Computed values

We ran rVV10 on monoclinic ZrS$_3$ in #11 (under +2% of biaxial strain in the (001) plane) and found that its unit-cell edge length a is 5.290 Å, its lattice constant b is 3.746 Å and its cell parameter along the c axis is 8.937 Å. In the lab, ZrS3 (P21/m) shows a = 5.12, b = 3.62, c = 8.98 Å (powder X-ray diffraction, on the paper's own axes).